Computed values

PET-OMat-S+D3(BJ) (machine-learned potential) run on trigonal Cd2SSe (#156) finished: volume = 27 Å³ per atom
PBE+U run on orthorhombic GdLaRh2Hg4 (#63) finished: largest spin moment on one atom = 6.920 μB
SevenNet-l3i5 (machine-learned potential) run on orthorhombic FeNiB2 (#74), +4.5% biaxial strain in the (001) plane, other dimensions held finished: energy relative to the unstrained cell = 44.62 meV/atom, mean in-plane stress, positive in tension = 18.50 GPa
DFT (PBE) run on Mg (Im-3m) finished: density of states within about 0.2 eV of the Fermi level = 0.428 states/eV per atom, mean Fermi velocity = 11.30 10⁵ m/s, elastic constant C11 = 33.87 GPa, elastic constant C12 = 36.78 GPa, elastic constant C44 = 30.53 GPa
AM05 run on GeSiO4 (P2) (remark: doubtful: it includes the strain energy of another functional's geometry) finished: formation energy = -2.0 eV per atom
DFT (PBEsol) run on Cr3In2 (R-3m) finished: density of states within about 0.2 eV of the Fermi level = 1.060 states/eV per atom
BLYP run on hexagonal Na2Pd3Ni3Ge4 (#191) finished: density of states within about 0.4 eV of the Fermi level = 0.379 states/eV per atom
DFT (r2SCAN) run on zinc-blende CdTe (F-43m), +1.5% biaxial strain in the (001) plane, other dimensions held finished: energy relative to the unstrained cell = 3.570 meV/atom, mean in-plane stress, positive in tension = 1.224 GPa
mBJ run on rutile-type vanadium difluoride, +1% biaxial strain in the (001) plane finished: net magnetic moment = 1.0 μB per atom
DFT (PBE) run on LuFeTe3 (Pm-3m) finished: computed band gap = 0.0 eV
DFT (r2SCAN) run on rhombohedral HgPbSTe (#160) finished: density = 7.227 g/cm³, mean distance to the nearest neighbour = 2.744 Å, lattice constant a = 4.853 Å, lattice constant c = 19.18 Å, mean distance from the Pb site to its 4 nearest neighbours = 2.873 Å
DFT-LDA run on cubic MgAg2In (#225), -4.5% uniaxial strain along [111], other dimensions held finished: computed band gap = 0.0 eV
DFT (PBEsol) run on GeCSe4 (C2/m) (remark: doubtful) finished: hole mass (harmonic mean over directions) = 0.143 m_e
DFT (PBE) run on Nb3CN2 (C2/m), +2.4% uniaxial strain along [001] finished: computed band gap = 0.0 eV
hybrid DFT (HSE06) run on tetragonal yttrium orthotantalate (#115) finished: computed band gap = 3.9 eV [experiment: YTaO4 (phase not stated): optical gap = 5.2 eV (luminescence excitation spectrum)]
PW91 run on monoclinic BiSbSeTe2 (#8) (remark: doubtful: it includes the strain energy of another functional's geometry) finished: formation energy = -0.2 eV per atom
MACE-MPA-0+D3(BJ) (machine-learned potential) run on thortveitite-type In2Ge2O7 (C2/m), -2.4% uniaxial strain along [001] finished: volume = 13 Å³ per atom [experiment: unstrained In2Ge2O7 (C2/m): volume = 12.54 Å³/atom (diffraction)]
DFT (r2SCAN) run on Ba2CoSi2O7 (P-421m), spins ferromagnetic finished: largest spin moment on one atom = 2.659 μB
DFT (PBE) run on cubic manganese disulphide (#227), spins ferromagnetic (remark: doubtful: it includes the strain energy of another functional's geometry) finished: formation energy = -0.5 eV per atom [experiment: MnS2 (hauserite, Pa-3): formation enthalpy = -223.8 kJ/mol (298.15 K)]
SevenNet-l3i5 (machine-learned potential) run on tetragonal SrBaPb2S6 (#121) finished: volume = 29 Å³ per atom
RPBE run on CuRu2P2I2 (F-43m), +1% uniaxial strain along [111] finished: density of states within about 0.4 eV of the Fermi level = 0.437 states/eV per atom
DFT (PBE) run on tetragonal Rb3NbO8 (#121) finished: mean electron effective mass = 2.22 electron masses
PBE+D3(BJ) run on trigonal InGaSSe (#156), +3.6% biaxial strain in the (0001) plane, other dimensions held finished: mean distance to the nearest neighbour = 2.546 Å, shortest distance from In to its first shell of neighbours = 2.553 Å, longest distance from In to its first shell of neighbours = 2.647 Å
DFT (PBE) run on GePdNi2Si4 (Pm) finished: volume = 15 Å³ per atom